First-principles data

With PBEsol, we obtain for MgPbS₂ (magnesium lead sulfide) (R-3m, rhombohedral) a heat of formation of -1.0 eV per atom.
With PBEsol, we obtain for LaMoO₄ (lanthanum molybdenum oxide) (C2/c, monoclinic) a heat of formation of -2.7 eV per atom.
Calculations on Ag3AuSe2 (I4132) with optB88-vdW (remark: doubtful: it includes the strain energy of another functional's geometry) yield a heat of formation of -0.1 eV per atom. Experiment gives it a formation enthalpy of -77 kJ/mol (at 298 K, by galvanic cell measurements).
With r2SCAN, we obtain for LaCmCl6 (P-6) a heat of formation of -2.7 eV per atom.
Calculations on NbPdSi (P-62m) with PBEsol yield a heat of formation of -0.7 eV per atom.
With PET-OMat-S (machine-learned potential), we obtain for V₆NiPt₃ intermetallic (Amm2, orthorhombic) a heat of formation of -0.4 eV per atom.
With r2SCAN, we obtain for Pb₃Zn₂Sn₃S₈ (lead zinc tin sulfide) (Cm, monoclinic) (remark: doubtful: it includes the strain energy of another functional's geometry) a heat of formation of -0.6 eV per atom.
Calculations on LaYGeSe (R3m, rhombohedral) with WC (remark: doubtful: it includes the strain energy of another functional's geometry) yield a heat of formation of -1.4 eV per atom.